PET-OMAD-S (machine-learned potential) predicts that MgSnSb2 (I-42d, tetragonal) has a V/N of 34 Å^3/atom. PET-MAD-S 1.6 (machine-learned potential) predicts that strontium selenate (I41/a, tetragonal) (-0.75% isotropic strain within the (001) plane) has a V/N of 14 Å^3/atom. Experiment gives unstrained SrSeO4 (P21/c) a volume of 14.52 Å³/atom (diffraction). HSE06 predicts that Cd4SnS5 (Imm2, orthorhombic) has a V/N of 27 Å^3/atom. SCAN+rVV10 predicts that sodium bismuth titanate (Imm2, orthorhombic) has a V/N of 11 Å^3/atom. r2SCAN predicts that ordered TaSb1.5As0.5 (P1, triclinic) has a V/N of 21 Å^3/atom. GFN1-xTB (tight binding) gives InGa2AlP4 (I-4, tetragonal) a V/N of 23 Å^3/atom. r²SCAN+D3(BJ) gives ordered Zr0.5Ti0.5Te2 (C2/m, monoclinic) a V/N of 29 Å^3/atom. SG4 predicts that SnPb4SeTe4 (C2/m, monoclinic) (+2% uniaxial deformation along [001]) has a V/N of 32 Å^3/atom. EAM (force field) gives FePtNi2 (P4/mmm, tetragonal) a V/N of 12 Å^3/atom. SevenNet-l3i5 (machine-learned potential) gives BaCuAlSi2 (I-4m2, tetragonal) a V/N of 20 Å^3/atom. r²SCAN+D3(BJ) predicts that SO2 (Aea2) (at 2 GPa) has a V/N of 15 Å^3/atom. Experiment gives SO2 (Aea2) at ambient pressure a volume of 18.45 Å³/atom (143 K, diffraction). HSE06 gives W6IrNi (Pm-3, cubic) a V/N of 15 Å^3/atom.